Simulation summary

Calculations on tetragonal NiPtCu2 [I4/mmm, tetragonal] with GGA-PBEsol yield a ΔE_f of -0.06 eV atom⁻¹.

Calculations on tetragonal PtRhCu2 [I-4m2, tetragonal] with MACE-MPA-0 (machine-learned potential) yield a ΔE_f of -0.02 eV atom⁻¹.

With LDA, we obtain for cubic ordered In0.75Ga0.25Sb [P-43m, cubic] a ΔE_f of -0.10 eV atom⁻¹.

Calculations on rhombohedral MgGeO2 [R-3m, rhombohedral] with GGA-PBEsol yield a ΔE_f of -1.67 eV atom⁻¹.

Calculations on rhombohedral NaTaAs2 [R-3m, rhombohedral] with SevenNet-l3i5 (machine-learned potential) yield a ΔE_f of -0.45 eV atom⁻¹.

Calculations on rhombohedral VNbCP [R3m, rhombohedral] with GGA-PBE yield a ΔE_f of -0.62 eV atom⁻¹.

With LDA, we obtain for tetragonal Sc2AlN3 [I4/mmm, tetragonal] a ΔE_f of -2.22 eV atom⁻¹.

With SCAN, we obtain for rhombohedral LiAsH6 [R-3, rhombohedral] (remark: doubtful: it includes the strain energy of another functional's geometry) a ΔE_f of 0.25 eV atom⁻¹.

As measured, VPt2 (Immm) has a formation enthalpy of -111.6 kJ/mol, or -0.3856 eV/atom (direct synthesis calorimetry at 1473 K). Calculations on MoPt2-type VPt2 [Immm, orthorhombic] with GGA-PBEsol yield a ΔE_f of -0.58 eV atom⁻¹.

With r2SCAN+rVV10, we obtain for trigonal In2AlP2As [P3m1, trigonal] (remark: doubtful: it includes the strain energy of another functional's geometry) a ΔE_f of -0.44 eV atom⁻¹.

With PET-OMAD-S (machine-learned potential), we obtain for hexagonal ordered W0.5Mo0.5N [P-6m2, hexagonal] a ΔE_f of -0.43 eV atom⁻¹.

With MACE-MPA-0 (machine-learned potential), we obtain for cubic TiNbMo2 [Fm-3m, cubic] a ΔE_f of -0.10 eV atom⁻¹.

Experimentally, PbWO4 (I41/a) has a formation enthalpy of -1121.3 kJ/mol, or -1.9369 eV/atom (tetragonal, 298 K). With rSCAN, we obtain for scheelite-type lead tungstate [I41/a, tetragonal] a ΔE_f of -2.11 eV atom⁻¹.

Calculations on rhombohedral KYTe2 [R-3m, rhombohedral] with LDA yield a ΔE_f of -1.48 eV atom⁻¹.

In experiments on YIr (Pm-3m), the formation enthalpy is -132 kJ/mol (powder, direct synthesis calorimetry at 1473 K). Calculations on CsCl-type YIr with GGA-PBEsol yield a ΔE_f of -0.78 eV atom⁻¹.

With TPSS, we obtain for cubic YB6 (yttrium hexaboride) [Pm-3m, cubic] a ΔE_f of -0.43 eV atom⁻¹.